Calculations on cesium auride (CsAu) [Pm-3m, #221] with optB88-vdW yield an atomic volume of 37.6 Å3/atom. Measurements on it find a volume of 38.60 Å³/atom (293 K, diffraction).
Calculations on Hf2TiMoSi4 [Pmmm, #47] with DFT (r2SCAN) yield an atomic volume of 15.8 Å3/atom.
With DFT-PBE, we obtain for HfTiGe2Si2 [F222] an atomic volume of 16.2 Å3/atom.
Calculations on La2Ru3Fe3Si4 [P2/m, #10] with DFT-PBE yield an atomic volume of 15.9 Å3/atom.
With DFT-PBE, we obtain for YInN2 [P4/mmm] (+1% biaxial strain in the (001) plane) an atomic volume of 14.2 Å3/atom.
Calculations on rhombohedral vanadium sesquioxide (at 2 GPa) with SevenNet-l3i5 (machine-learned potential) (remark: doubtful: it relaxed to a cell whose proportions differ from the given one's by over 8%) yield an atomic volume of 10.6 Å3/atom. Experimentally, V2O3 (R-3c) at ambient pressure has a volume of 9.91 Å³/atom (diffraction).
With DFT (LDA), we obtain for Ge3Si [P-4m2] an atomic volume of 21.6 Å3/atom.
With PET-OMat-S (machine-learned potential), we obtain for ordered Ti3Ga0.5Al0.5C [P4/mmm, #123] an atomic volume of 14.5 Å3/atom.
With MACE-MPA-0 (machine-learned potential), we obtain for tin dioxide (SnO2) [P6_222, #180] an atomic volume of 23.0 Å3/atom. In the lab, SnO2 (P42/mnm) shows a volume of 11.92 Å³/atom (diffraction).
With DFT-PBE, we obtain for Co2FeZn [P4/mmm, #123] an atomic volume of 11.7 Å3/atom.
Calculations on CaF2-type nickel disilicide (at 12 GPa) with DFT-PBE yield an atomic volume of 12.5 Å3/atom. Experimentally, NiSi2 (Fm-3m) at ambient pressure has a volume of 13.17 Å³/atom (diffraction).
With DFT-PBEsol, we obtain for double perovskite strontium magnesium molybdate [I4/m, #87] an atomic volume of 12.2 Å3/atom. When Sr2MgMoO6 (P-1) is measured, the volume is 12.27 Å³/atom (diffraction).
With DFT (r2SCAN), we obtain for spinel tin nitride an atomic volume of 13.2 Å3/atom.
Calculations on ordered W0.25Mo0.75Te2 [P-6m2, #187] (+1.2% biaxial strain in the (0001) plane) with rev-vdW-DF2 yield an atomic volume of 25.8 Å3/atom.
With DFT (LDA), we obtain for Ag5InAsO6 [P312, #149] an atomic volume of 13.0 Å3/atom.
Calculations on ordered Hf1.5Zr0.5CN [I4/mmm, #139] (-0.75% biaxial strain in the (001) plane) with SevenNet-0 (machine-learned potential) yield an atomic volume of 12.1 Å3/atom.
Calculations on cesium tin(IV) iodide (Cs2SnI6) [Fm-3m, #225] (+1% uniaxial strain along [001]) with PBE+D3(BJ) yield an atomic volume of 44.6 Å3/atom. Measurements on unstrained Cs2SnI6 (Fm-3m) find a volume of 43.67 Å³/atom (293 K, diffraction).
With DFT (r2SCAN), we obtain for Ga2Al3N4As [Imm2, #44] an atomic volume of 12.7 Å3/atom.
With Buckingham (force field), we obtain for TiO2-II [Pbcn] an atomic volume of 10.0 Å3/atom. Measurements on TiO2 (P42/mnm) find a volume of 10.41 Å³/atom (diffraction).
With DFT-PBE, we obtain for gallium arsenide (GaAs) (-1.5% biaxial strain in the (001) plane) an atomic volume of 23.3 Å3/atom. Experiment gives unstrained GaAs (F-43m) a volume of 22.59 Å³/atom (diffraction).
Calculations on AlGa3Sb3As [Cm] with MACE-MPA-0 (machine-learned potential) yield an atomic volume of 28.2 Å3/atom.
Calculations on Na2SeO [P-6m2, #187] with PET-MAD-S 1.6 (machine-learned potential) yield an atomic volume of 18.8 Å3/atom.
With DFT-PBEsol, we obtain for Co3Pt2Cu3 [P4mm, #99] an atomic volume of 12.1 Å3/atom.
Calculations on ordered WSe1.75Te0.25 [Pm, #6] (+0.8% biaxial strain in the (001) plane) with GFN1-xTB (tight binding) yield an atomic volume of 19.1 Å3/atom.